Computed values

Formula	Space group	System	Method	Result	experimental value
ReMn6Ir6	I4/mmm	-	DFT (r2SCAN)	largest atomic magnetic moment 3.62 μ_B; magnetization 0.00 T; Fermi-level spin polarization magnitude 0.0 %; energy of the lowest non-ferromagnetic order relative to the ferromagnetic state -360 meV per magnetic atom	-
Ca1 Ga4 Ir4	P4/mmm, no. 123	-	DFT (r2SCAN)	bulk elastic modulus 160 GPa	-
AuP2O6	Pbam	-	DFT (r2SCAN)	largest atomic magnetic moment 0.53 μ_B; magnetization 0.00 T; energy of the lowest non-ferromagnetic order relative to the ferromagnetic state -49 meV per magnetic atom	-
Ac4 Mn3 Ni1 O12	R-3c, no. 167	-	r2SCAN+U	total magnetic moment per atom 0.65 μB/atom	-
As1 Hf1 Te1	Immm, no. 71	-	DFT (r2SCAN)	bulk elastic modulus 71 GPa	-
Rb2 Se2 Te1	Cmc2_1, no. 36	-	r2SCAN+rVV10	total magnetic moment per atom 0.00 μB/atom	-
Cs2 Sn1 Te4 Zn1	I-42m, no. 121	-	DFT (r2SCAN)	volume per atom 39.2 Å^3/atom	-
Au2 Cs4 O1	I4/mmm, no. 139	-	hybrid DFT (HSE06)	calculated E_g^dir 1.44 eV	-
O4 Si1 Th1	I4_1/a, no. 88	-	hybrid DFT (HSE06)	calculated E_g^dir 6.88 eV; ρ 7.50 g/cm3	O4 Si1 Th1 (thorite, I41/amd): density 6.7 g/cm³
Co1 La1 Sn1	Pnma, no. 62	ISPIN = 1	DFT (PBE)	bulk elastic modulus 75 GPa	-
Li2CuO2	C2/m	-	DFT (r2SCAN)	formation energy from the elements -1.52 eV atom⁻¹	Li2CuO2 (Immm): formation enthalpy -780.6 kJ/mol (powder, 298 K, HCl solution calorimetry at room temperature)
Hf1 O3 Rb2	P6_3/mcm, no. 193	-	DFT (PBE)	formation energy from the elements -2.28 eV atom⁻¹	-
Ba1 Fe3 Mn1 O7	P2_1, no. 4	-	r2SCAN+U	calculated E_g^dir 1.57 eV	-
K2 S5 Sn2	C2/c, no. 15	-	DFT (PBE)	total magnetic moment per atom 0.00 μB/atom	-
Cs1 Pa1 S3	Pm-3m, no. 221	-	r2SCAN+rVV10, from the elastic constants	v_L (polycrystal) 4.77 km s⁻¹; shear-wave speed in the polycrystal 2.65 km s⁻¹; Debye temperature θ_D calculated from elastic constants 278 K	-
B2 Cu2 S5 Zn1	P1, no. 1	-	hybrid DFT (HSE06)	volume per atom 15.3 Å^3/atom	-
F4 Sc1 Tl1	Cmcm, no. 63	-	r2SCAN0	volume per atom 17.7 Å^3/atom	-
Br6 Cd2 Cs1 Tl1	P1, no. 1	ISPIN = 1	DFT (r2SCAN)	volume per atom 34.7 Å^3/atom	-
ordered inverse spinel Mg2SnO4	P4_122, no. 91	-	G0W0 with the Bethe-Salpeter equation (from r2SCAN)	G0W0-BSE energy of the first direct exciton 5.46 eV; calculated exciton binding energy included in the optical gap 0.42 eV	-
B4 Si1 V3	Pmmm, no. 47	-	DFT (PBE)	formation energy from the elements -0.65 eV atom⁻¹	-
As1 Ni1 Se1	P2_13, no. 198	-	DFT (r2SCAN)	shear modulus G 61 GPa; E 155 GPa	-
4H-SrMnO3	P63/mmc	-	hybrid DFT (HSE06)	calculated E_g 3.60 eV	SrMnO3 (4H hexagonal perovskite, P63/mmc): band gap 2.5 eV (film, UV-Vis transmission)
Lu2MgPt3	P63/mmc	no spin	DFT (r2SCAN)	formation energy from the elements -1.12 eV atom⁻¹	-
Ge1 H1 La1 Mg1	P-6m2, no. 187	-	DFT (PBE)	calculated E_g 0.38 eV	-